| Crystal | Symmetry | lab value | Method | Remark | Result |
|---|---|---|---|---|---|
| Cs₂NaSbSe₄ | I4̄2m | - | r²SCAN+rVV10 | without LO-TO splitting | highest-frequency Γ mode without LO–TO splitting 250 1/cm |
| Rb3RhH6 | P-3m1 | - | HSE06 | - | calculated minimum direct energy gap 3.26 eV |
| Mg₃GeSe₄ | R3m | - | r²SCAN+rVV10 | - | hole effective mass in the heaviest direction 0.05 m_0; VB1–VB2 splitting at the VBM 2.80 eV; minimum CB to CB+1 separation ΔE_min around the CBM 0.00 eV; minimum energy spacing between the highest and second-highest valence bands near the band edge 2.70 eV; abs(Ec↑ − Ec↓) 0.00 eV; splitting between the spin-up and spin-down valence band maxima 0.00 eV |
| ThTiO4 | I41/amd | - | r2SCAN | - | formation energy per atom -3.74 eV/atom |
| Ta3O7F | Cmmm | - | a learned potential, on a structure that the potential relaxed and DFT didn't | - | V_MLIP (MLIP-relaxed geometry, not DFT-relaxed) 12.05 Å^3/atom; E_f (MLIP energy and geometry, not DFT-relaxed) -3.082 eV/atom; energy relative to competing phases from a machine-learning potential, on a geometry optimized with the potential but not with DFT 62 meV atom⁻¹ |
| Hg₂CdBrF₅ | P3m1 | - | r²SCAN+D4 | - | magnetization M 0.00 μB/atom |
| intermetallic MgNiZnAl | F4̄3m | - | r2SCAN | - | volume per atom 13.9 Å^3/atom |
| intermetallic SrPd₃Ga₂ | P6/mmm | - | r²SCAN, from the optical spectrum | - | Drude plasma energy ħω_p 4.99 eV |
| SiS₂ (silicon disulfide) | P4̄m2 | - | r2SCAN | or more | hole effective mass in the heaviest direction 50 m_0 |
| intermetallic NaAu₄In₄ | I422 | - | r2SCAN | - | formation energy per atom -0.24 eV/atom |
| Ni3Ga2Si | P6/mmm | - | r2SCAN | - | magnetization M 0.00 μB/atom |
| intermetallic Hg₃Pb | Cmmm | - | PBEsol | - | formation energy per atom 0.03 eV/atom |
| sodium lithium bismuth telluride NaLiBi₂Te₄ | R3̄m | - | r2SCAN | - | magnetization M 0.00 μB/atom |
| Hf2ReAg | P4/mmm | - | isotropic Eliashberg theory in PBEsol | - | superconducting Tc within the isotropic approximation to Eliashberg theory 0.4 K |
| potassium nickel telluride K₂NiTe | Cmcm | - | HSE06 | - | calculated electronic band gap 0.89 eV |
| Cs2Pt | P63/mmc | - | r2SCAN | - | high-frequency dielectric constant 6.23; min. optical phonon freq. (Γ point) 23 1/cm; highest Γ-point phonon frequency including LO–TO splitting 86 1/cm; mean polar phonon frequency 28 1/cm |
| Nb₂CSb₂ | R3̄m | - | r2SCAN | - | planar-surface αs 42 %; Q_LSP (−ε′/ε″) at 633 nm 0.00; optical reflectivity at a wavelength of 633 nm 54 %; visible light transmission (VLT) at 10 nm film thickness 20 % |
| calcium cobalt silicide CaCoSi | P4/nmm | - | PBEsol | - | λ × mean-squared phonon energy 212 meV²; ωln 16.8 meV |
| InOOH-type scandium oxyhydroxide | - | - | r²SCAN, of the electrons alone, at long wavelengths | - | refractive index n 1.953; optical birefringence 0.059 |
| TlLu(SO₄)₂ | R3̄ | - | r2SCAN | - | high-frequency dielectric constant 2.92 |
| Zr₃Nb₂Ge₃B | P6₃/mcm | - | PBEsol, Reuss's bound at 300 K | - | BR (300 K, PBEsol) 164.5 GPa |
| Al₂Te₃ (aluminum telluride) | Cc | Al2Te3 (phase not stated): formation enthalpy = -78 kcal/mol (298 K, combustion microbomb calorimetry) | r2SCAN | - | formation energy per atom -0.55 eV/atom |
| Ca₂ThP₂Br₂ | R3̄m | - | a calculation of masses (PBEsol's bands fitted to HSE06's, without spin-orbit coupling) | - | assured DOS mass md* for electrons from HSE06 2.51 m_0 |
| GeOsSe | P2₁/c | - | r²SCAN+rVV10 | - | magnetization M 0.00 μB/atom |
| silver iridium niobium sulfide Ag₂IrNbS₄ | R3m | - | r²SCAN with spin-orbit coupling | - | r2SCAN spin splitting at the valence band maximum 117 meV; r2SCAN spin splitting at the conduction band minimum 4 meV; valley splitting at the valence band maximum (r2SCAN) 117 meV |
| zirconium lead antimonide Zr₅Pb₃Sb | P6₃/mcm | - | r²SCAN, for the best-conducting or the mean polarisation | above a zero of ε1 at 0.65 eV that is too damped to count | lowest plasmon energy for the most conductive or the average polarisation 15.96 eV |
| CsCuF4 | P4/mmm | - | r²SCAN+rVV10 | - | volume per atom 15.4 Å^3/atom |
| Na2LiAlF6 | Pna21 | Na2LiAlF6 (P21/c): volume = 10.65 Å³/atom (diffraction) | r²SCAN+rVV10 | - | volume per atom 11.2 Å^3/atom |
| PbF2 | P-3m1 | PbF2 (phase not stated): formation enthalpy = -677 kJ/mol, or -2.34 eV/atom (298 K) | r²SCAN+rVV10 | - | formation energy per atom -2.41 eV/atom |
| lanthanum copper sulfide LaCuS₂ | P2₁/c | - | r²SCAN+rVV10 | - | static dielectric constant 17.7 |
| sodium copper sulfide NaCu₂S₂ | P3̄m1 | - | isotropic Eliashberg theory in PBEsol | - | superconducting Tc within the isotropic approximation to Eliashberg theory 0.0 K |
| LaOF | F-43m | - | r2SCAN | without LO-TO splitting | highest-frequency Γ mode without LO–TO splitting 358 1/cm |